rock salt lead telluride | LAK | volume 37.5 Å³ per atom [measured: volume = 33.36 Å³/atom (120 K, diffraction)]
wurtzite aluminum arsenide, -1.5% biaxial strain in the (0001) plane | DFT-LDA | lowest optical phonon at the zone centre (negative if imaginary) 65.77 cm⁻¹ | mean electronic relative permittivity 9.407 [measured: unstrained AlAs (F-43m): electronic permittivity = 8.16 (300 K)]
2H-silicon carbide, +2.25% shear strain between [1-100] and [0001] | GW (G0W0@PBE) | calculated smallest direct gap 4.987 eV [measured: unstrained SiC (cubic, F-43m): smallest direct gap = 6.0 eV (300 K)]
Bi2MnSr (I-4m2, no. 119) | DFT (PBEsol) | volume 28.3 Å³ per atom [measured: Bi2MnSr (I4/mmm): volume = 30.32 Å³/atom (diffraction)]
cubic SRO (Pm-3m, no. 221), at 10 GPa | DFT (PBE) | net magnetic moment 0.29 μB per atom [measured: SrRuO3 (Pnma) at ambient pressure: saturation moment per atom = 0.32 μB]
ordered Si0.5Ge0.5O2 (P21, no. 4), -1.5% biaxial strain in the (001) plane | DFT (PBE) | mean electron effective mass 0.55 electron masses
ZrCl4 (P2/c), at 4 GPa | PBE+D3(BJ) (remark: doubtful) | hole mass (harmonic mean over directions) 1.246 m_e
FeMnP2Se6, isolated sheet, on the lattice of MnFeP2S6 | DFT (PBEsol) | electron affinity 4.07 eV
Zn3Cd2S3Se2 (R3m, no. 160), +1.6% biaxial strain in the (0001) plane | WC | mean electron effective mass 0.13 electron masses
Cd3SeTe2 (Imm2, no. 44) | DFT-LDA | calculated band gap 0.32 eV
AlGaBN3 (Cmcm, no. 63) | rev-vdW-DF2 | volume 10.1 Å³ per atom
CdTe (cadmium telluride) (P63/mmc, no. 194) | r2SCAN meta-GGA (remark: doubtful) | density of states within about 0.2 eV of the Fermi level 0.150 states/eV per atom
ordered W0.25Mo0.75 (C2/m, no. 12) | r2SCAN meta-GGA | shortest distance from Mo to its first shell of neighbours 2.733 Å | longest distance from Mo to its first shell of neighbours 2.741 Å
AlCrC (R-3m, no. 166) | rev-vdW-DF2 | formation energy 0.48 eV per atom
Na2Hg2CSe (P-6m2) | MACE-MPA-0 (machine-learned potential) | elastic constant C11 48.73 GPa | elastic constant C12 71.26 GPa | elastic constant C13 19.01 GPa | elastic constant C33 16.47 GPa | elastic constant C44 10.10 GPa
Cd4SbB3O10 (Cm, no. 8), -1% biaxial strain in the (010) plane | DFT (PBE) | lattice constant a 7.953 Å | lattice constant b 16.35 Å | lattice constant c 3.538 Å | density 5.606 g/cm³ | mean distance to the nearest neighbour 1.651 Å | shortest distance from O to its first shell of neighbours 1.380 Å